Calculated properties

- VHf2S2Se4 (C2), on the lattice of SnHf2S2Se4: r2SCAN+rVV10 lowest Γ-point phonon frequency excluding acoustic modes (imaginary reported as negative) -66.19 1/cm
- trigonal KYS$_{2}$ (P$\bar{3}$m1): DFT (PBEsol) atomic volume 25.4 A^3/atom; vs measured: KYS2 (R-3m): volume = 25.54 Å³/atom (293 K, diffraction)
- rhombohedral Nb$_{2}$AlC (R3m): r2SCAN+SOC mean density of states in a window of roughly ±0.2 eV centred on E$_{F}$ 0.367 states/eV per atom, average electron speed at the Fermi level 5.159 10⁵ m/s
- HgZn3S2Se2 (Pm), +1% uniaxial strain along [100]: DFT (r2SCAN) lowest Γ-point phonon frequency excluding acoustic modes (imaginary reported as negative) 30.63 1/cm
- monoclinic BaSr$_{2}$NiO$_{4}$ (C2/c), pressure: 7.5 GPa: DFT (PBEsol) maximum local spin moment 1.212 μB
- α-KHF$_{2}$ (I4/mcm): hybrid DFT (HSE06) calculated smallest direct gap 9.412 eV
- K2Rb2SSe (P4mm): hybrid DFT (HSE06) calculated band gap E$_{g}$ 2.65 eV
- monoclinic Ag$_{2}$HgHfSTe$_{3}$ (Cm): DFT (PBEsol) B$_{0}$ 32 GPa